At the r²SCAN+D3(BJ) level, rhombohedral LaIrH<sub>6</sub> (R-3m) (-1.2% isotropic strain within the (11-20) plane) shows a V/N of 9.1 A^3/atom.

According to BEEF-vdW, orthorhombic CaAg<sub>2</sub> (Imma) (-3% isotropic strain within the (010) plane) has a V/N of 23.9 A^3/atom. In the lab, unstrained CaAg2 (Imma) shows a volume of 23.05 Å³/atom (diffraction).